Calculations on TlSe-type InTlTe₂(101) surface (8.1-Å-thick slab) with SevenNet-0 (machine-learned potential) (remark: doubtful: the cells may differ in a second way, such as a distortion that only some of them made, so their differences needn't come from the stated change) yield a γ_surf of -0.3 J m-2.
With HSE06@PBE, we obtain for Ga3Al2P4As [Cm] a calculated minimum direct energy gap of 2.576 eV.
With HSE06@PBE, we obtain for the (010) surface of LiSbSe2 [P21/m] (14.4 Å film) a calculated minimum direct energy gap of 0.662 eV.
With PBEsol, we obtain for YSc₂InN₄ [I-4m2] a lattice parameter along the a axis of 4.629 Å and a cell parameter along the c axis of 9.238 Å.
With PBE, we obtain for NbSiC₂(11-20) surface [R3m] (6.4-Å-thick slab) (remark: doubtful: the gap is so narrow that the bands may be crossed or inverted) a calculated minimum direct energy gap of 0.260 eV.
With RPBE, we obtain for an Al-on-Zn substitution in Hg₂ZnSe₃ [C2] (x_Al = 25%) a calculated maximum gap around the Fermi energy of 0.312 eV and a calculated HOMO-LUMO energy gap ΔE_HL of 0.000 eV.
With HSE06@PBE, we obtain for a 2D sheet of Sn₄Se₃S₅ [Cm] (2 monolayers) a calculated minimum direct energy gap of 1.665 eV. As measured, bulk SnS1.25Se0.75 (alloy, P-3m1) has an optical gap of 1.71 eV (300 K, piezoreflectance).
With HSE06@PBE, we obtain for W₃MoSe₅Te₃ [P3m1] a calculated maximum gap around the Fermi energy of 1.128 eV and a calculated HOMO-LUMO energy gap ΔE_HL of 1.128 eV.
With rev-vdW-DF2, we obtain for GeSb₂SeTe₃ [Cm] (remark: doubtful: the gap is so narrow that the bands may be inverted) a reciprocal of the direction-averaged inverse hole effective mass of 0.105 m_0.
Calculations on Pd₃Zn(0001) surface [P6₃/mmc] (6.8-Å-thick slab) with PBE yield a mean nearest-neighbour distance of 2.732 Å, a z_max − z_min of the slab's atomic positions of 4.506 Å and a minimum nearest-neighbour distance of 2.708 Å.
With HSE06@PBE, we obtain for a Ge-on-Bi substitution in tetragonal BiOI (1 of 8 replaced) (remark: doubtful) a calculated maximum gap around the Fermi energy of 0.986 eV. As measured, BiOI (P4/nmm) has a band gap of 1.78 eV (p-type).
Calculations on Zr₂SO₃ [Pmn2₁] with SevenNet-l3i5 (machine-learned potential) yield a θ_D^el of 420.1 K.